Calculated properties

Formula, Space group, System, Method, Result, experiment
Pt3S2Se4, #164, "I dopant on a Se site (site 2 of 2), 1 of 16 replaced", PBE+D3(BJ), unit-cell parameter a 3.714 Å; c-axis lattice parameter 14.58 Å; average distance from the dopant site to its 3 nearest neighbors 2.694 Å; relative change in volume per atom 2.237 %, -
double perovskite Cs2AgSbCl6, -, -, WC, theoretical largest gap near E_F 1.313 eV; theoretical energy of the lowest unoccupied state relative to the highest occupied state 1.313 eV, -
Mg4CdO5, #71, -, DFT (PBEsol), volume per atom 10.2 A^3/atom, -
Al2In4Te3Se3, -, ultrathin sheet, DFT (PBEsol), theoretical band gap 1.67 eV, -
Mg2OsH6, #225, "(111)-oriented surface, 3.8 Å slab", HSE06@PBE, theoretical band gap 5.06 eV, -
rock-salt ScP, -, "(001)-oriented surface, 10.6 Å slab", DFT (PBE), E_vac − E_F 4.38 eV, -
chalcopyrite LiGaTe2, -, "Ge dopant on a Ga site, 1 of 10 replaced", r2SCAN meta-GGA, energy of substitution 1.60 eV, -
3R-TaS2, R3m, "sheet, 3 layers", rSCAN, theoretical band gap 0.00 eV, -
InPb, #166, "(11-20)-oriented surface, 10.5 Å slab", DFT (PBE), theoretical band gap 0.00 eV, "bulk InPb (phase not stated): band gap 0 eV (a metal, no gap)"
Ga2SeS, #160, "As dopant on a S site (site 1 of 2), 1 of 8 replaced", rev-vdW-DF2, energy of substitution 1.72 eV, -
CoNiCu, #107, "(110)-oriented surface, 3.5 Å slab", DFT (PBE), net magnetic moment μ 0.81 μB/atom, -
L10 NiFe, -, -, r2SCAN meta-GGA, N(E) within ~0.4 eV of E_F 0.614 states/eV per atom; spin polarization ratio near the Fermi energy -58.17 %; max. atomic spin moment m_s 2.957 μB, "NiFe (alloy, Fm-3m): ordered moment 2.6 μB (for Fe, neutron diffuse scattering)"